According to MACE-MPA-0 (machine-learned potential), Mo2TaV3C4 in P-3m1 has a volume of 11.7 Å³/atom.
According to r²SCAN, hexagonal Pu2O3 (uniaxial [11-20] strain of +1.2%) has a volume of 14.7 Å³/atom. As measured, unstrained Pu2O3 (P-3m1) has a volume of 15.21 Å³/atom (diffraction).
According to HSE, rock-salt ZnO in Fm-3m (uniaxial [111] strain of -0.5%) has a volume of 9.7 Å³/atom. In the lab, unstrained ZnO (P63mc) shows a volume of 11.90 Å³/atom (293 K, diffraction).
At the PET-OMat-S (machine-learned potential) level, MgZn5Se2Te4 in P3m1 ((0001)-plane biaxial strain: -1.2%) shows a volume of 27.8 Å³/atom.
According to GGA-PBEsol, magnesium indium cadmium chloride (MgIn2CdCl6) in R3 has a volume of 25.2 Å³/atom.
According to MACE-MPA-0 (machine-learned potential), niobium telluride (NbTe4) in P4/mcc has a volume of 29.5 Å³/atom. In the lab, it shows a volume of 28.88 Å³/atom (diffraction).
At the rev-vdW-DF2 level, GeBi6Te10 in R-3m ((0001)-plane biaxial strain: -3.6%) shows a volume of 32.7 Å³/atom.
According to SCAN+rVV10, trigonal Se in P3121 (remark: doubtful: it relaxed to a cell whose proportions differ from the given one's by over 8%) has a volume of 26.9 Å³/atom. Experimentally, it has a volume of 27.26 Å³/atom (diffraction).
At the r²SCAN level, rock-salt CdS in Fm-3m (+2.4% biaxial strain in the (111) plane) shows a volume of 20.9 Å³/atom. Measurements on unstrained CdS (F-43m) find a volume of 24.81 Å³/atom (diffraction).
At the PET-OMat-S+D3(BJ) (machine-learned potential) level, B2GaAl2N5 in I-4m2 shows a volume of 8.6 Å³/atom.
According to GGA-PBEsol, chromium copper phosphide (CrCu5P) in P4/mmm (remark: not the ground state) has a volume of 12.8 Å³/atom.
According to PET-OMat-S (machine-learned potential), V12W2SiGe in Fm-3 has a volume of 13.8 Å³/atom.